Simulation summary

When LiInMn4O10 (lithium indium manganese oxide) (Pm, no. 6) is calculated with r²SCAN, the largest on-site spin moment is 3.650 μ_B.

When LiFePO4 (I-4) (spins alternating (110) planes) is calculated with GGA-PBEsol, the largest on-site spin moment is 3.460 μ_B and the ΔE relative to the FM-initialized calculation is -8.26 meV per Fe atom. In experiments on LiFePO4 (olivine, orthorhombic, Pnma), the ordered moment is 4.09 μB (for Fe, quoted from earlier work).

When Mn3Cu2TeO8 (R-3m) is calculated with r²SCAN, the largest on-site spin moment is 4.190 μ_B.

When tetragonal BiFeO3 (+1.5% biaxial strain parallel to (001)) is calculated with rev-vdW-DF2, the largest on-site spin moment is 3.671 μ_B, the E_strain is 3.400 meV/atom and the ⟨σ∥⟩ (tension positive) is 2.820 GPa. As measured, unstrained BiFeO3 (perovskite, R3c) has an ordered moment of 3.7 μB (for Fe, neutron diffraction).

We ran PBE+U on weberite-type Na2MgFeF7 and found that its largest on-site spin moment is 4.440 μ_B.

We ran r²SCAN on CdMnSeTe (Cm, no. 8) and found that its largest on-site spin moment is 4.258 μ_B.

We ran GGA-PBE on Fe12Co9Ga2B6 (iron cobalt gallium boride) (Fm-3m, no. 225) and found that its largest on-site spin moment is 2.200 μ_B.

We ran r²SCAN on Ca5V3O12 (calcium vanadium oxide) (P-1, no. 2) and found that its largest on-site spin moment is 0.920 μ_B.

When MnFeB2O6 (P-1, no. 2) is calculated with PBE+U, the largest on-site spin moment is 4.340 μ_B.

We ran r²SCAN on Ni2Cu3 intermetallic (R-3m, no. 166) (remark: doubtful) and found that its largest on-site spin moment is 0.367 μ_B.

We ran PBE+U on Na5VO5 (sodium vanadium oxide) (C2/c, no. 15) and found that its largest on-site spin moment is 0.000 μ_B.

When La2TiGaO6 (lanthanum titanium gallium oxide) (R-3, no. 148) is calculated with GGA-PBEsol, the largest on-site spin moment is 0.710 μ_B.

When NaFeSn2O6 (sodium iron tin oxide) (C2/c, no. 15) ((001) biaxial strain, ε∥ = +1.6%, ε⊥ = 0) is calculated with optB88-vdW (remark: not the ground state), the largest on-site spin moment is 4.023 μ_B.

We ran GGA-PBEsol on CaFe2S4 (calcium iron sulfide) (I41/amd, no. 141) and found that its largest on-site spin moment is 1.349 μ_B.

We ran PBE+U on Cd2Mn2Nb2O9 (cadmium manganese niobium oxide) (P-3c1, no. 165) and found that its largest on-site spin moment is 4.610 μ_B.

We ran HSE on In2V2O3S3 (C2) (spins alternating (010) planes) and found that its largest on-site spin moment is 1.413 μ_B.